Crystal	Symmetry	Method	Formation energy [eV/atom]	lab value
SrO2	I4/mmm	PBE0	-1.92	formation enthalpy -641.42 kJ/mol (298 K)
trigonal GeTa2SbS4	No. 164	vdW-DF3-opt2	-0.82	-
orthorhombic ZnInVO4F2	No. 33	HSE06	-2.23	-
Li3Mg2Cu3Ge3	Imm2	r2SCAN+rVV10	-0.26	-
GaAlAsP	R3m	HSE06	-0.56	-
scheelite-type yttrium vanadate	-	r2SCAN+rVV10	-3.33	-
orthorhombic YbMgB24C4	No. 44	r2SCANh	-0.24	-
B2 TiRu	No. 221	r²SCAN	-0.84	formation enthalpy -154 kJ/mol (calorimetry)
Sc2NiRu	Fm-3m	revTPSS	-0.52	-
orthorhombic Y3Pt3InSb2	No. 44	r²SCAN	-1.22	-
tetragonal Hf2Ni2AlAs	No. 122	r²SCAN	-0.76	-
Nb3W	Cmme	r²SCAN	0.00	-